First-principles data

Within HSE06+D3, Bi2Sn3Te6 (space group R-3m) (remark: k-mesh untested) is found to have a mean lattice thermal conductivity with one isotope of each element at 300 K by the Boltzmann equation in HSE06 of 1.82 W/(m K).

Within r2SCAN, Hg3BeTe4 (space group P-43m) is found to have a formation energy of -0.23 eV per atom.

Within r2SCAN+rVV10, monoclinic Pr3SnTe2 (space group #15) is found to have a formation energy of -1.52 eV per atom.

Sc2TiO5 (space group Cmcm) was studied in BSE on r2SCAN, where its linear dichroism of the O K edge equals 2.11 Mb and its depth of the O K edge's first peak under the conduction band by the Bethe-Salpeter equation equals 2.0 eV.

Within r2SCAN, Ni3B (space group Pnma) is found to have a plasma energy in r2SCAN of 3.58 eV, a resistivity at 300 K of a square wire 8 nm wide in r2SCAN of 22.4 μΩ cm, a phonon-limited resistivity at 77 K by Ziman's formula in r2SCAN of 2.06 μΩ cm, a Drude lifetime of the electrons at 300 K in r2SCAN of 22.4 fs, a rise of the phonon-limited resistivity with temperature at 300 K in r2SCAN of 0.394 % per K and a ratio of the highest to the lowest resistivity by direction in r2SCAN of 2.05.

Na7Cd (space group Fm-3m) was studied in linear response in r2SCAN, where its electron-phonon coupling λ in r2SCAN, with any correction for spin-orbit coupling equals 0.47.

Within r2SCAN, monoclinic CdCu2GeS2Te2(100) (space group #5) (remark: may be polar) is found to have a surface energy of 0.77 J/m².

Within r2SCAN+rVV10, PbCl2-type barium chloride(111) is found to have a surface energy of 0.43 J/m².

La3ScO6 (space group R-3) was studied in r2SCAN, where its lattice thermal conductivity in r2SCAN at 300 K in the best direction equals 5.57 W/(m K).

monoclinic Al10MgO16(110) (space group #8) was studied in r2SCAN (remark: may be polar), where its surface energy equals 1.74 J/m².

orthorhombic O3SrZn2 (space group #71) was studied in an optimally tuned hybrid with spin-orbit coupling, where its calculated band gap equals 3.73 eV.

tetragonal Cu2GeTe4Zn (space group #121) (temperature: 300) was studied in HSE06, where its share of the heat-carrying phonons' scattering that is by four-phonon collisions at 300 K by the Boltzmann equation in HSE06 equals 16.7 % and its free path beyond which half of the heat is carried at 300 K by the Boltzmann equation in HSE06 equals 156.1 nm.

rhombohedral LaPaSe4 (space group #166) was studied in r2SCANh, where its calculated least direct gap equals 2.19 eV, its calculated band gap with spin-orbit coupling equals 1.93 eV, its density equals 6.84 g/cm³ and its energy above competing phases equals 24 meV/atom.

Within r2SCAN, triclinic Ag2W2O7 (silver ditungstate) (space group #2) is found to have a formation energy of -1.75 eV per atom.

orthorhombic BaCaO6Ti2 (space group #38) was studied in HSE06, where its formation energy equals -3.22 eV per atom.

rhombohedral ordered ScSe0.8S0.2 (space group #166) was studied in r2SCAN, from the optical spectrum, where its plasma energy of the free electrons equals 3.18 eV.

orthorhombic B2NiW (space group #62) was studied in r2SCAN, where its resistivity at 300 K of a square wire 8 nm wide in r2SCAN equals 45.1 μΩ cm.

Within r2SCAN, M-type terbium tantalate (remark: 4f levels left out) is found to have a calculated band gap of 4.65 eV. Experiment gives it a band gap of 4.0 eV (optical transmittance).

Within r2SCAN, rhombohedral Ge2Nd2Zn15 (space group #166) is found to have a volume of 16.3 Å³ per atom. In the lab, it shows a volume of 16.53 Å³/atom (diffraction).

rhombohedral CEr2S (space group #166) was studied in r2SCAN+rVV10, where its formation energy equals -1.63 eV per atom.

Within r2SCAN, the (100) surface of NiNbO4 (space group I41md) (remark: may be polar) is found to have a surface energy of 1.25 J/m².

monoclinic C2HfZr2(11-1) (space group #15) was studied in r2SCAN, where its surface energy equals 2.13 J/m².

ScMn2Pd9 (space group P4/mmm) was studied in r2SCAN, where its formation energy equals -0.53 eV per atom.

orthorhombic La3Mg4Si4 (space group #71) was studied in r2SCAN, where its calculated band gap equals 0.00 eV.